Computed values

InAlBAs3 in Pm by TM => density of states within about 0.4 eV of the Fermi level 0.048 states/eV per atom
HgZn3S4 in R3m by HSE06 => theoretical widest gap near the Fermi level 1.377 eV, theoretical gap between filled and empty levels 1.377 eV
CN in Pnnm by HSE06 => lattice constant a 3.916 Å, lattice constant b 5.262 Å, lattice constant c 2.360 Å, density 3.554 g/cm³, mean distance to the nearest neighbour 1.424 Å, mean distance from C to its 4 nearest neighbours 1.475 Å; vs lab value: a = 3.935 Å (single crystal, synchrotron single-crystal XRD, on the paper's own axes)
(110) tetragonal AgGaS2 surface, 12.0 Å film by HSE06@PBE => electron affinity 4.02 eV
(010) Au3Sb2 surface in Ibam, #72, 5.7 Å film by LDA => density of states within about 0.2 eV of the Fermi level 0.671 states/eV per atom
(0001) Mg8ScPt6 surface in R-3, #148, 10.8 Å film by PET-OMAD-S (machine-learned potential) => surface energy 0.89 J/m2
(110) Ba2SrMg surface in P4mm, #99, 6.0 Å film by LDA => work function 1.14 eV
(10-11) Ti2V2W3 surface in R-3m, #166, 11.2 Å film by r2SCAN => density of states within about 0.2 eV of the Fermi level 0.889 states/eV per atom, spin polarisation near the Fermi level -16.83 %, largest spin moment on one atom 2.072 μB